Calculated properties

MgBr2 (P-3m1) | PBE0 | calculated lowest direct bandgap: 6.48 eV; vs lab value: band gap 8.2 eV
Li$_2$SO$_4$·H$_2$O (P2$_1$) | HSE06 hybrid DFT | calculated lowest direct bandgap: 7.58 eV
Al6 Be1 O10 (P2$_1$/c) | AM05 | calculated lowest direct bandgap: 5.42 eV
Cd1 Eu1 Ge1 Se4 (Ama2), structure relaxed with r2SCAN+rVV10 | CAM-B3LYP | calculated lowest direct bandgap: 4.50 eV; vs lab value: band gap 2.25 eV (orthorhombic)
X2-Y2SiO5 (C2/c) | DFT-LDA | calculated lowest direct bandgap: 4.91 eV; vs lab value: optical gap 6.69 eV (8 K)
rock-salt LiBr (Fm-3m) | r2SCAN meta-GGA | calculated lowest direct bandgap: 5.88 eV; vs lab value: optical gap 7.2 eV (lowest absorption peak)
CaB$_3$O$_3$(OH)$_5$·4H$_2$O (P2$_1$/c) | r²SCAN+D4 | calculated lowest direct bandgap: 5.70 eV
GdScS3 (Pnma) | optB88-vdW | calculated lowest direct bandgap: 1.10 eV; vs lab value: band gap 2.1 eV (optical band gap)
chalcopyrite ZnSnAs$_2$, structure relaxed with r2SCAN+rVV10 | QSGW | calculated lowest direct bandgap: 0.93 eV; vs lab value: band gap 0.7 eV (polycrystal, thermal gap from Arrhenius slope of high-temperature conductivity)
O3-lithium cobalt oxide, based on the r²SCAN + U crystal structure | PBE0 | calculated lowest direct bandgap: 5.09 eV
N8 Si5 Sr2 (Pmn2$_1$) | DFT (PBEsol) | calculated lowest direct bandgap: 3.20 eV; vs lab value: optical gap 4.4 eV (approximate, reflection spectrum)
Tm2ZnS4 (Pnma) | r²SCAN+D4 (remark: 4f levels left out) | calculated lowest direct bandgap: 2.76 eV; vs lab value: band gap 3.6 eV (olivine type)
O11 Pb2 Se2 V2 (P$\bar{1}$) | HSE06, corrected for spin-orbit coupling | calculated lowest direct bandgap: 3.84 eV
iridarsenite (IrAs$_2$), geometry optimized with r2SCAN | DD-RSH-CAM with spin-orbit coupling | calculated lowest direct bandgap: 1.33 eV
Ga4SnSe7 (Pc) | B3LYP | calculated lowest direct bandgap: 2.69 eV; vs lab value: band gap 2.55 eV
Cu1 P2 (P2$_1$/c) | r²SCAN0 | calculated lowest direct bandgap: 2.36 eV
vysotskite (PdS) | PBE0 | calculated lowest direct bandgap: 1.77 eV; vs lab value: band gap 1.6 eV (approximate, n-type)
Ba3 Cs2 O14 P4 (P2$_1$2$_1$2$_1$), geometry optimized with r2SCAN | r²SCAN0 | calculated lowest direct bandgap: 7.66 eV
SrSn2Se4 (Fdd2) | HSE06+D3 (remark: it relaxed far from the starting structure) | calculated lowest direct bandgap: 1.86 eV
S3 Ta1 Tl1 (Pnma) | r²SCANh | calculated lowest direct bandgap: 1.24 eV; vs lab value: optical gap 0.78 eV (at an unstated temperature)
BaPd(IO3)4 (P1) | vdW-DF-cx | calculated lowest direct bandgap: 1.99 eV; vs lab value: band gap 1.97 eV (UV-vis diffuse reflectance)
Mo3 O8 Zn2 (P6$_3$mc) | HSE06+D3 | calculated lowest direct bandgap: 3.00 eV; vs lab value: smallest direct gap 1.9 eV (single crystal, photoelectrochemical photocurrent spectrum)
CuH (P63mc) | vdW-DF3-opt2 | calculated lowest direct bandgap: 1.58 eV
defect chalcopyrite CdIn$_2$Te$_4$ (I$\bar{4}$), structure relaxed with r2SCAN+rVV10 | QSGW with the vertex | calculated lowest direct bandgap: 1.94 eV; vs lab value: smallest direct gap 1.25 eV (293 K, unpolarized, optical absorption)
SrTa2O6 (Pnma) | DFT (PBEsol) | calculated lowest direct bandgap: 3.36 eV; vs lab value: band gap 4.4 eV (orthorhombic)
double perovskite Sr$_2$YNbO$_6$ | B3LYP | calculated lowest direct bandgap: 5.23 eV; vs lab value: band gap 3.9 eV (powder, diffuse reflectance)
Dy4 Ga1 S9 Sb1 (Aea2) | DFT-LDA (remark: 4f levels left out) | calculated lowest direct bandgap: 2.09 eV; vs lab value: band gap 2.58 eV (orthorhombic)
monoclinic NiP$_2$, geometry optimized with r2SCAN | PBE0 | calculated lowest direct bandgap: 2.10 eV; vs lab value: optical gap 0.73 eV (298 K)
Ge1 Li4 S4 (Pnma), geometry optimized with r2SCAN | evGW0 | calculated lowest direct bandgap: 4.87 eV; vs lab value: band gap 4.13 eV (orthorhombic)
orthorhombic Al$_2$W$_3$O$_{12}$ | HSEsol | calculated lowest direct bandgap: 6.28 eV
LuFeO$_3$ orthoferrite, structure optimized with r2SCAN+U | LC-ωPBE | calculated lowest direct bandgap: 8.96 eV; vs lab value: band gap 2.06 eV (orthorhombic perovskite, powder, UV-vis absorbance)
gamma-InSe (R3m) | HSE06+D3 | calculated lowest direct bandgap: 1.13 eV; vs lab value: smallest direct gap 1.35 eV (rhombohedral)